DFT results

Calculations on LaPt2Ag2 (Fmmm) with r²SCAN yield an average volume per atom of 20.9 Å³ per atom.
With r2SCAN+rVV10, we obtain for η-trimanganese dinitride (I4/mmm, no. 139) ([001] axis strained uniaxially by -1.6%) an average volume per atom of 10.3 Å³ per atom.
Calculations on ScAlCO (P6<sub>3</sub>mc, no. 186) with PET-MAD-S 1.6 (machine-learned potential) yield an average volume per atom of 11.6 Å³ per atom. Measurements on ScAlCO (R-3m) find a volume of 11.55 Å³/atom (293 K, diffraction).
With PET-OMat-S (machine-learned potential), we obtain for Ca8ZnAg3 (P422) an average volume per atom of 31.4 Å³ per atom.
Calculations on KNa<sub>2</sub>VO<sub>4</sub> (I-42m, no. 121) (at a pressure of 7.5 GPa) with HSE yield an average volume per atom of 13.3 Å³ per atom.
Calculations on hexagonal boron nitride with rev-vdW-DF2 yield an average volume per atom of 8.9 Å³ per atom. In experiments on it, the volume is 9.04 Å³/atom (diffraction).
With GGA-PBEsol, we obtain for Rb<sub>2</sub>NbSeBrCl<sub>4</sub> (I4mm, no. 107) an average volume per atom of 29.1 Å³ per atom.
Calculations on Sn<sub>5</sub>SSe<sub>2</sub>Te<sub>2</sub> (R-3m, no. 166) with GGA-PBEsol yield an average volume per atom of 27.5 Å³ per atom.
Calculations on Zn3SSeTe (Cm) with r²SCAN yield an average volume per atom of 23.4 Å³ per atom.
Calculations on Sn<sub>7</sub>Se<sub>4</sub>Te<sub>3</sub> (R3m, no. 160) with MACE-MPA-0 (machine-learned potential) yield an average volume per atom of 29.7 Å³ per atom.
Calculations on RaSrSTe (R3m, no. 160) ([0001] axis strained uniaxially by +3%) with GGA-PBEsol yield an average volume per atom of 35.6 Å³ per atom.
Calculations on Rh<sub>2</sub>CoAl<sub>3</sub> (P4/mmm, no. 123) with LDA yield an average volume per atom of 12.3 Å³ per atom.
With GGA-PBEsol, we obtain for Ti<sub>3</sub>Nb<sub>3</sub>Au<sub>2</sub> (R32, no. 155) an average volume per atom of 16.7 Å³ per atom.
With HSE, we obtain for Na<sub>2</sub>HgSiS<sub>3</sub>Te (Cm, no. 8) an average volume per atom of 25.7 Å³ per atom.
With r²SCAN, we obtain for Sc3GaAl2N6 (P-3m1) an average volume per atom of 10.0 Å³ per atom.
Calculations on IrGe (P2<sub>1</sub>3, no. 198) with MACE-MPA-0 (machine-learned potential) yield an average volume per atom of 14.7 Å³ per atom. When IrGe (Pnma) is measured, the volume is 15.37 Å³/atom (diffraction).
With TM, we obtain for Li<sub>3</sub>Rh<sub>6</sub>SiGe<sub>2</sub> (Immm, no. 71) (remark: doubtful: the cell isn't fully relaxed) an average volume per atom of 12.3 Å³ per atom.
Calculations on CsGaSbH (P3m1, no. 156) with r²SCAN yield an average volume per atom of 28.5 Å³ per atom.
With LDA, we obtain for BaMg<sub>4</sub>O<sub>5</sub> (C2/m, no. 12) an average volume per atom of 11.7 Å³ per atom.
With PET-MAD-S 1.6 (machine-learned potential), we obtain for copper germanium telluride (Imm2, no. 44) an average volume per atom of 26.9 Å³ per atom.
With r2SCAN+SOC, we obtain for Mo<sub>5</sub>W (P4/mmm, no. 123) an average volume per atom of 15.7 Å³ per atom.
With GGA-PBEsol, we obtain for Ti4NbV3Si4 (I-42m) an average volume per atom of 14.6 Å³ per atom.
Calculations on SnHfO<sub>3</sub> (R3m, no. 160) (under biaxial strain of -4.5% in the (0001) plane) with r²SCAN yield an average volume per atom of 13.7 Å³ per atom.
Calculations on InGaTe (P3m1) (+1% uniaxial strain along [0001]) with GGA-PBEsol yield an average volume per atom of 26.2 Å³ per atom.
Calculations on Be<sub>2</sub>Zn<sub>2</sub>Te<sub>3</sub>S (Cm, no. 8) with GGA-PBEsol yield an average volume per atom of 22.5 Å³ per atom.
With r2SCAN+rVV10, we obtain for InGa<sub>3</sub>PSb<sub>3</sub> (P3m1, no. 156) ([0001] axis strained uniaxially by +1%) an average volume per atom of 27.9 Å³ per atom.
With PET-OMat-S+D3(BJ) (machine-learned potential), we obtain for scandium(III) iodide (R-3, no. 148) (under biaxial strain of +3% in the (0001) plane) an average volume per atom of 38.9 Å³ per atom.
With LDA, we obtain for ScIr<sub>2</sub>In (Fm-3m, no. 225) an average volume per atom of 15.9 Å³ per atom.
Calculations on Hg<sub>2</sub>ZnSSe<sub>2</sub> (Cm, no. 8) with r²SCAN yield an average volume per atom of 25.8 Å³ per atom.
Calculations on SrZn<sub>5</sub> (P6/mmm, no. 191) with AM05 yield an average volume per atom of 17.8 Å³ per atom. Experiment gives SrZn5 (Pnma) a volume of 19.59 Å³/atom (diffraction).
With WC, we obtain for AuSn (I4/mmm) an average volume per atom of 22.6 Å³ per atom. Measurements on AuSn (P63/mmc) find a volume of 22.35 Å³/atom (diffraction).
Calculations on Ag2PbSnCl6 (R3) with LDA yield an average volume per atom of 25.0 Å³ per atom.